{"compound": "CH3F2NOS", "space_group": "P-1, triclinic", "system": "at 0.5 gigapascals", "method": "r2SCAN+D3(BJ)", "theoretical direct gap Eg,dir [eV]": 5.758}
{"compound": "Mg2Ta2O7", "space_group": "Fd-3m, cubic", "method": "HSE", "theoretical direct gap Eg,dir [eV]": 4.520}
{"compound": "Zn3Y2O6", "space_group": "R3m", "method": "GW (G0W0@HSE06)", "theoretical direct gap Eg,dir [eV]": 3.550}
{"compound": "CH3Cl", "space_group": "P21/c, monoclinic", "method": "HSEsol", "theoretical direct gap Eg,dir [eV]": 6.757, "harmonic average of the effective mass of holes over crystal directions [mₑ]": 2.737}
{"compound": "C10H10Cl2HgN6O2", "space_group": "P-1, triclinic", "system": "at 6 gigapascals", "method": "HSE06+D3(BJ)", "theoretical direct gap Eg,dir [eV]": 3.002, "harmonic average of the effective mass of holes over crystal directions [mₑ]": 1.301}
{"compound": "C2H4O2SSe", "space_group": "Pc", "method": "RS-DDH", "theoretical direct gap Eg,dir [eV]": 5.881}
{"compound": "ScNaSnS4", "space_group": "Imma, orthorhombic", "system": "lattice parameters set to ScAgSnS4 values", "method": "AM05", "theoretical direct gap Eg,dir [eV]": 0.542}
{"compound": "germanium ditelluride", "space_group": "Pa-3, cubic", "system": "lattice parameters set to PbTe2 values", "method": "HSE", "theoretical direct gap Eg,dir [eV]": 0.859}
{"compound": "Ga2TeSe4", "space_group": "I4/m, tetragonal", "system": "-1% uniaxial strain parallel to [001]", "method": "SCAN+rVV10", "theoretical direct gap Eg,dir [eV]": 2.015}
{"compound": "Cs2AgInCl6 double perovskite", "space_group": "Fm-3m", "method": "GGA-PBEsol", "theoretical direct gap Eg,dir [eV]": 0.787}
{"compound": "silicon dioxide", "space_group": "C2, monoclinic", "measured": "SiO2 (P42/mnm): optical gap = 8.75 eV (single crystal, 290 K, optical absorption threshold)", "method": "GGA-PBEsol", "theoretical direct gap Eg,dir [eV]": 5.701}
{"compound": "Rb2LiAuH6", "space_group": "I4/mmm, tetragonal", "method": "HSE12", "theoretical direct gap Eg,dir [eV]": 4.208, "harmonic average of the effective mass of holes over crystal directions [mₑ]": 0.851}
{"compound": "C2H6Br5SeTa", "space_group": "Cmc21, orthorhombic", "method": "r2SCAN+D3(BJ)", "theoretical direct gap Eg,dir [eV]": 2.262}
{"compound": "Ge4SeTe3", "space_group": "Pm", "system": "+1.6% uniaxial strain along [100]", "method": "evGW0@r2SCAN", "theoretical direct gap Eg,dir [eV]": 0.422}
{"compound": "zirconium(IV) sulfide", "space_group": "P63mc, hexagonal", "method": "HSE", "theoretical direct gap Eg,dir [eV]": 2.429, "harmonic average of the effective mass of holes over crystal directions [mₑ]": 0.810}
{"compound": "CBr3F3Ge", "space_group": "C2/m", "system": "on the lattice of CCl3F3Ge", "method": "HSE06+D3", "theoretical direct gap Eg,dir [eV]": 4.740, "harmonic average of the effective mass of holes over crystal directions [mₑ]": 1.784}
{"compound": "Hf3S5Se", "space_group": "Cm, monoclinic", "system": "under +2.25% shear between [010] and [100]", "measured": "unstrained Hf3S5Se (alloy, P-3m1): band gap = 1.73 eV (300 K, optical absorption edge)", "method": "PBEsol0", "theoretical direct gap Eg,dir [eV]": 2.495}
{"compound": "Bi2SnTeSe4", "space_group": "P1, triclinic", "method": "HSE", "theoretical direct gap Eg,dir [eV]": 1.278}
{"compound": "ZnWS4", "space_group": "C2/c, monoclinic", "method": "r2SCAN+rVV10", "remark": "doubtful: the gap is so narrow that the bands may be crossed or inverted", "theoretical direct gap Eg,dir [eV]": 0.129}
{"compound": "ZrHfSnSe6", "space_group": "P3m1, trigonal", "method": "r2SCAN+rVV10", "theoretical direct gap Eg,dir [eV]": 1.311}
{"compound": "KRbCd2Ir2Cl12", "space_group": "C2, monoclinic", "system": "uniaxial ε_[100] = +2%, ε⊥ = 0", "method": "HSE", "theoretical direct gap Eg,dir [eV]": 3.825}
{"compound": "AuNCO", "space_group": "R-3, rhombohedral", "method": "B3LYP", "theoretical direct gap Eg,dir [eV]": 3.344}
{"compound": "CS2", "space_group": "P42/mnm", "system": "at 4 GPa", "method": "HSE06+D3", "theoretical direct gap Eg,dir [eV]": 3.248, "stiffness matrix element C11 [GPa]": 26.18, "stiffness matrix element C12 [GPa]": 26.52, "stiffness matrix element C13 [GPa]": 17.43, "stiffness matrix element C33 [GPa]": 31.06, "stiffness matrix element C44 [GPa]": 7.56}
{"compound": "GeH3BCl5NSi", "space_group": "P21/m, monoclinic", "method": "HSE06+D3(BJ)", "theoretical direct gap Eg,dir [eV]": 6.456, "harmonic average of the effective mass of holes over crystal directions [mₑ]": 2.472}